PBEsol run on tetragonal Mn2As (P4/nmm), +1.2% strain applied along the [110] axis finished: net moment = 1.63 μB per atom
PBE+U run on cubic Co4Mn3CaO12 (Im-3) finished: net moment = 0.95 μB per atom
PBE+D3(BJ) run on CuGaO2 (P3m1), +1% biaxial strain in the (0001) plane finished: net moment = 0.02 μB per atom
PBE run on AgCuCr2Se4 (Cm), +2% biaxial strain in the (001) plane finished: net moment = 0.75 μB per atom
PW91 run on trigonal WCrSb2 (P-3m1) finished: net moment = 0.94 μB per atom
PBEsol run on orthorhombic CoFeMn2 (Immm), +2.4% isotropic strain within the (001) plane (remark: doubtful) finished: net moment = 1.70 μB per atom
r2SCAN run on L12 FeNi3 (Pm-3m) finished: net moment = 1.33 μB per atom [experimental value: saturation moment per atom = 1.183 μB (magnetic induction)]
r2SCAN run on Cr2CdS4 thiospinel finished: net moment = 0.86 μB per atom [experimental value: saturation moment per atom = 0.86 μB (spinel)]
LDA run on VTe2, sheet, on the lattice of CrTe2 finished: net moment = 0.15 μB per atom
PBE0 run on monoclinic VBrCl (Cm), pressure: 0.5 GPa finished: net moment = 0.00 μB per atom
PBEsol run on monoclinic ZnMnSe2 (C2/m), +2% equibiaxial strain in (001), other strain components zero finished: net moment = 0.00 μB per atom
PBEsol run on rhombohedral Cu4Co (R-3m) finished: net moment = 0.32 μB per atom